1. NbCu2 in Immm: RPA@PBEsol (remark: doubtful: it includes the strain energy of another functional's geometry) formation energy per atom 0.11 eV atom⁻¹
2. Zn2Cd2SSe2Te in Amm2: DFT-HSE06 (remark: doubtful: it includes the strain energy of another functional's geometry) formation energy per atom -0.72 eV atom⁻¹
3. Sn5S2SeTe2 in R-3m: rSCAN (remark: doubtful: it includes the strain energy of another functional's geometry) formation energy per atom -0.34 eV atom⁻¹
4. Ba5Sr3Ca2Zn2 in I4mm, I4mm-ordered, unlike-pair fraction 53%: DFT-r2SCAN formation energy per atom -0.04 eV atom⁻¹
5. CdS (cadmium sulphide) in Cmcm: DFT-r2SCAN (remark: doubtful: it includes the strain energy of another functional's geometry) formation energy per atom -0.62 eV atom⁻¹ [measured: CdS (hexagonal, P63mc): formation enthalpy = -161.9 kJ/mol]
6. Mn2Pt3Au3 in Pmmm: SOGGA11 formation energy per atom -0.28 eV atom⁻¹
7. Mo2Ru in P-3m1: r2SCAN+rVV10 formation energy per atom 0.19 eV atom⁻¹
8. AgSbS in Pnma: DFT-r2SCAN formation energy per atom -0.14 eV atom⁻¹
9. Ta2CuCS2 in P3m1: DFT-r2SCAN formation energy per atom -0.85 eV atom⁻¹
10. Zr5Ru4In in P4/mmm: r2SCAN+SOC formation energy per atom -0.64 eV atom⁻¹
11. Ca2CdAsBi in Cmc21: DFT-r2SCAN formation energy per atom -0.95 eV atom⁻¹
12. rhombohedral BTO in R3m: SevenNet-l3i5 (machine-learned potential) formation energy per atom -3.09 eV atom⁻¹ [measured: BaTiO3 (P4mm): formation enthalpy = -1660 kJ/mol (298 K, Barin's thermochemical tables)]
13. Mo2Co5Ir in Amm2: MS-PBEl (remark: doubtful: it includes the strain energy of another functional's geometry) formation energy per atom -0.08 eV atom⁻¹
14. CaPdCuGa2 in I-4m2: DFT-r2SCAN formation energy per atom -0.53 eV atom⁻¹
15. ScZr4TiGe4 in P4/m: DFT-PBEsol formation energy per atom -0.86 eV atom⁻¹
16. Ti2CoRuGe2 in Pmc2_1: DFT-r2SCAN formation energy per atom -0.59 eV atom⁻¹